First-principles data

| compound | symmetry | system | observed | functional | remark | result |
|---|---|---|---|---|---|---|
| MgZrPt4Ga2 | Amm2 | ε_biax = +3% in the (001) plane | - | r2SCAN meta-GGA | - | cell length a 7.403 Å; b lattice parameter 3.514 Å; lattice parameter c 10.36 Å; volumetric mass density 12.76 g cm⁻³; mean distance to the closest neighbouring atom 2.642 Å; shortest bond length from Zr to its first coordination sphere 2.878 Å |
| In2GeS4 | I-4m2 | - | - | DFT (PBEsol) | - | density of electronic states g(E) within roughly 0.2 eV on either side of the Fermi level 0.170 states/eV per atom |
| TaS2 | Fmm2 | started as Fmm2 | TaS2 (P63/mmc): volume = 19.18 Å³/atom (diffraction) | r²SCAN+D3(BJ) | - | V/N 20 Å³ per atom |
| InAlB2P4 | P3m1 | - | - | DFT (PBEsol) | - | computed VBM–CBM gap 0.0 eV |
| ZrTiSe3Te | Cm | - | - | r²SCAN+rVV10 | - | volumetric mass density 5.490 g cm⁻³; mean distance to the closest neighbouring atom 2.625 Å; cell length a 14.13 Å; b lattice parameter 3.729 Å; lattice parameter c 6.469 Å; conventional unit cell angle β 116.7 deg |
| C8H12N4 | P-1 | pressurized to 0.5 GPa | - | r²SCAN+D3(BJ) | - | first-shell C bond distance (max.) 1.530 Å; volume change -4.568 % |
| AlGaSe3 | Pmm2 | - | - | HSE06 hybrid DFT | - | ΔE_f -0.8 eV per atom |
| Ga4AlSb5 | Cm | +1.6% biaxial strain in the (11-20) plane | - | DFT-LDA | - | V/N 29 Å³ per atom |
| Nb2Mo2CN3 | P3m1 | - | - | r2SCAN meta-GGA | - | V/N 11 Å³ per atom |
| BaZnCd6 | P4/mmm | ε_biax = -1% in the (110) plane | - | DFT (PBEsol) | - | V/N 24 Å³ per atom |
| B4 MgS | - | - | MgS (Fm-3m): formation enthalpy = -347 kJ/mol, or -1.8 eV/atom (298 K) | DFT-LDA | - | ΔE_f -1.5 eV per atom |
| TiO2 | Ama2 | with the lattice vectors of GeO2 | unstrained TiO2 (phase not stated): refractive index = 2.9 (at 488 nm, 298 K); unstrained TiO2 (rutile, P42/mnm): exciton binding energy = 4 meV | HSE06+BSE | - | binding energy E_bind of the lowest momentum-direct exciton 1.480 eV; first bright exciton energy E_X 4.399 eV; threshold energy for strong absorption (10 per micrometer) 4.213 eV; optical reflectivity at a wavelength of 589 nm 12.04 %; RI at 589 nm 2.063 |
| Zr3TiIn2C2 | P3m1 | - | - | r²SCAN+rVV10 | - | computed VBM–CBM gap 0.0 eV |
| InBi2 | P6/mmm | - | - | optB88-vdW | - | V/N 33 Å³ per atom |
| UNiSn2 | P4/nmm | - | - | HSE06 hybrid DFT | not the ground state | net spin moment 0.5 μB per atom |
| Cd5MgS3Se3 | P3m1 | - | - | r2SCAN meta-GGA | - | CBM effective mass 0.15 m₀ |
| Ta2Ti2WRu3 | P4mm | - | - | rMS-RPBEl | - | density of electronic states g(E) within roughly 0.2 eV on either side of the Fermi level 0.437 states/eV per atom |
| Rh5Al3 | Cmmm | - | - | HSE12 | - | V/N 13 Å³ per atom |
| SrTaO3 | I4/mcm | uniaxially strained by +1% along [110] | - | r2SCAN meta-GGA | - | density of electronic states g(E) within roughly 0.2 eV on either side of the Fermi level 0.242 states/eV per atom; strain energy 1.177 meV/atom; stress along the uniaxial loading direction (positive for tension) 3.098 GPa |
| Co5Au | Cmmm | - | - | MACE-MPA-0 (machine-learned potential) | - | V/N 12 Å³ per atom |
| C7H10O5 | P1 | - | - | HSE06+BSE | - | binding energy E_bind of the lowest momentum-direct exciton 3.856 eV; first bright exciton energy E_X 4.806 eV; n(589 nm) with excitonic effects 1.654 |
| NiPtPdCu | F-43m | - | - | DFT (PBEsol) | - | lowest optical phonon frequency at Γ (imaginary shown as negative) 139.0 cm-1 |
| Ca2ScBiO6 | Fm-3m | - | - | TPSS | - | computed lowest direct bandgap 2.345 eV |
| HfTiMn3Ge4 | Fmm2 | - | - | DFT (PBEsol) | - | density of electronic states g(E) within roughly 0.2 eV on either side of the Fermi level 0.485 states/eV per atom; degree of spin polarisation around E_F 7.25 %; max. atomic spin moment m_s 1.961 μ_B |
| MnAlB | Cmmm | - | - | r2SCAN meta-GGA | - | ΔE_f -0.3 eV per atom |
| CdHgZn4S6 | P3m1 | - | - | MACE-MPA-0+D3(BJ) (machine-learned potential) | - | ΔE_f -0.7 eV per atom |
| CuPd6Sb2 | P-62m | - | - | SG4 | doubtful | density of electronic states g(E) within roughly 0.2 eV on either side of the Fermi level 0.490 states/eV per atom |
| zinc-blende NbN | F-43m | at 1.5 GPa | - | WC | - | density of electronic states g(E) within roughly 0.2 eV on either side of the Fermi level 0.695 states/eV per atom; average band velocity magnitude at E_F 3.811 10⁵ m/s |
| Hf3Pb | Cmcm | with the lattice vectors of Hf3Sn | - | BEEF-vdW | - | density of electronic states g(E) within roughly 0.2 eV on either side of the Fermi level 0.805 states/eV per atom |
| In3Al3P5Sb | P3m1 | - | - | MS-B86bl | - | density of electronic states g(E) within roughly 0.4 eV on either side of the Fermi level 0.074 states/eV per atom |
| ScInPo2 | P-3m1 | - | - | r2SCAN meta-GGA | - | ΔE_f -0.7 eV per atom |
| C4H5BrClN3 | P-1 | ε_biax = +1.5% in the (001) plane | unstrained C4H5BrClN3 (P-1): volume = 11.97 Å³/atom (158 K, diffraction) | PET-OMAD-S+D3(BJ) (machine-learned potential) | doubtful: the cell isn't fully relaxed | V/N 11 Å³ per atom |